Simulation summary

| crystal | space group | system | expt. | method | remark | result |
|---|---|---|---|---|---|---|
| MnZnO₃ | R32, No. 155 | (0001) biaxial strain, ε = +1.5% | - | DFT-LDA | - | maximum local spin moment 2.496 μ_B |
| Zr₄Ta₄SiCN₄ | C222, No. 21 | - | - | MACE-MPA-0 (machine-learned potential) | - | E_f -0.85 eV per atom |
| β-MnO2 | P42/mnm | - | volume = 9.30 Å³/atom (diffraction) | GGA-PBEsol | not the ground state | volume per atom 9.2 Å³/atom |
| monoclinic ZrO2 | P21/c | -0.75% uniaxial strain along [010] | unstrained ZrO2 (monoclinic, P21/c): smallest direct gap = 5.3 eV (electron energy loss spectroscopy) | r²SCAN | - | calculated lowest direct bandgap 4.212 eV |